Calculated properties

With r²SCAN, we obtain for Sr2Mn2OS2F2 [I4/mmm] an electron band mass of 0.90 m₀. Calculations on LiCd2GaS4 [I-42m] (biaxial ε_∥ = -1.5%, (001) plane) with HSE03 yield a minimum optical phonon frequency ω_min at the Γ point (imaginary modes negative) of 69.02 cm^-1. Calculations on Ag [Fm-3m] with GGA-PBEsol yield an electronic density of states near the Fermi level (within about 0.4 eV) of 0.262 states/eV per atom, a direction-averaged Drude plasma frequency of 9.211 eV and a product of resistivity and electron mean free path, averaged over directions of 8.332 10⁻¹⁶ Ω m². Measurements on Ag (Fm-3m) find a plasma energy of 9.2 eV (optical constants). With LDA, we obtain for MoSi2-type Ti2Pd [I4/mmm] an electronic density of states near the Fermi level (within about 0.2 eV) of 0.608 states/eV per atom and a mean carrier speed at the Fermi energy of 4.284 10⁵ m/s. With GGA-PBEsol, we obtain for YTlSSe [P-6m2] an elastic tensor component C13 of 31.44 GPa, an elastic tensor component C33 of 86.34 GPa, an elastic tensor component C44 of 25.98 GPa, a VRH Poisson's ratio of 0.272, a longitudinal acoustic velocity (polycrystalline average) of 3.590 km/s and an isotropic aggregate V_S of 2.009 km/s. With SevenNet-0 (machine-learned potential), we obtain for Mg4Cd2TeSe5 [P1] an isotropic aggregate V_S of 1.949 km/s and a θ_D from the mean sound velocity of 212.2 K. With GGA-PBEsol, we obtain for AcSCl [F-43m] an ε_∞ (isotropic average) of 4.873, a directionally averaged long-wavelength refractive index of 2.208 and a birefringence (n_e − n_o) of 0.000. Calculations on Cd2ZnSeTe2 [I-4m2] (applied [001]–[100] shear of +1.2%) with PET-OMat-S+D3(BJ) (machine-learned potential) (remark: without LO-TO splitting) yield a highest Γ-point phonon frequency of 188 cm^-1. With GGA-PBEsol, we obtain for MgSc2O4 [Imma] a minimum optical phonon frequency ω_min at the Γ point (imaginary modes negative) of 160.5 cm^-1, an ε_∞ (isotropic average) of 4.117, an average κ_L at 300 K of 16.77 W/(m K), a lattice thermal conductivity (κ_xx + κ_yy + κ_zz)/3 at 300 K with one isotope per element of 16.86 W/(m K) and a directionally averaged long-wavelength refractive index of 2.029. Calculations on Zr2GaSb3 [P-4m2] with GGA-PBEsol yield a minimum optical phonon frequency ω_min at the Γ point (imaginary modes negative) of 86.66 cm^-1. Calculations on Pd3Sn4 [C2/m] with r2SCAN+SOC (remark: doubtful: it includes the strain energy of another functional's geometry) yield a formation energy from the elements of -0.42 eV/atom. Calculations on La2YFe2RuSi6 [C2/m] with GGA-PBEsol yield a longitudinal acoustic velocity (polycrystalline average) of 5.809 km/s, an isotropic aggregate V_S of 2.969 km/s and a θ_D from the mean sound velocity of 381.2 K. With HSE, we obtain for Ta2AuZn [P4/mmm] a formation energy from the elements of -0.02 eV/atom. Calculations on Ta3C2S [P63/mmc] with r²SCAN yield an atomic volume of 12.5 Å^3/atom. Calculations on MgCdPb2P4 [I-4] with r²SCAN yield a calculated smallest direct gap of 0.308 eV. Calculations on CaZnGeH [P4/nmm] with HSE (remark: doubtful: it includes the strain energy of another functional's geometry) yield a formation energy from the elements of -0.38 eV/atom. Calculations on Ga5P2As2Sb [Imm2] with GGA-PBEsol yield an atomic volume of 22.7 Å^3/atom. Calculations on Hf2NbC3 [P-3m1] with r²SCAN yield a lattice parameter a of 3.240 Å, a c-axis length of 7.943 Å, a ρ of 11.17 g/cm³ and a ⟨d_NN⟩ of 2.283 Å. With r²SCAN, we obtain for chalcopyrite MgSiP2 [I-42d] a calculated bandgap energy of 1.62 eV. In the lab, MgSiP2 (I-42d) shows a band gap of 2.2 eV. With r²SCAN, we obtain for Cs2SrMnBr6 [Fm-3m] a calculated bandgap energy of 3.47 eV. With HSE, we obtain for MgS [Pmmn] (at the lattice parameters of MgSe) a calculated smallest direct gap of 3.902 eV. Calculations on ZrNbSn [I4/mmm] (+3% biaxial strain in (110), no Poisson relaxation) with HSE yield an electronic density of states near the Fermi level (within about 0.2 eV) of 0.438 states/eV per atom, a strain energy of 39.06 meV/atom and an average in-plane normal stress (+ tensile, − compressive) of 9.181 GPa. Calculations on In7N2P4As [R3m] with MACE-MPA-0 (machine-learned potential) yield an atomic volume of 23.8 Å^3/atom. Calculations on Sn3SeTe2 [C2/c] with HSE (remark: doubtful: it includes the strain energy of another functional's geometry) yield a formation energy from the elements of -0.30 eV/atom. With r2SCAN+rVV10+SOC, we obtain for BaRhIrGa2 [I-4m2] a formation energy from the elements of -0.62 eV/atom. Calculations on TiAs [P-6m2] with AM05 yield a magnetic moment per atom of 0.35 Bohr magnetons per atom. With TM, we obtain for Sr2PbS4 [P21/m] an atomic volume of 27.0 Å^3/atom. Calculations on BeAg2SnS4 [I-42m] with TPSS yield a harmonic average of the effective mass of holes over crystal directions of 0.328 m₀. With HSE, we obtain for Cu2Ag2Zn [I4/mmm] (at the lattice parameters of Pd2Ag2Zn) a calculated bandgap energy of 0.00 eV. Calculations on ordered In0.25Ga0.75As [Pmm2] (biaxial ε_∥ = +0.5%, (010) plane) with HSE yield a largest As–ligand distance in the first coordination shell of 2.625 Å and a lattice strain Δd/d_0 of the (010) planes of -0.271 %. Calculations on Sn3Ge2C [I-4m2] (uniaxial [001] strain of +2%, laterally clamped) with r²SCAN yield an electronic density of states near the Fermi level (within about 0.2 eV) of 0.116 states/eV per atom, a strain energy of 3.225 meV/atom and a σ_uniaxial (tensile > 0) of 2.102 GPa. Calculations on BaZn4La [F-43m] with BEEF-vdW yield a calculated bandgap energy of 0.00 eV.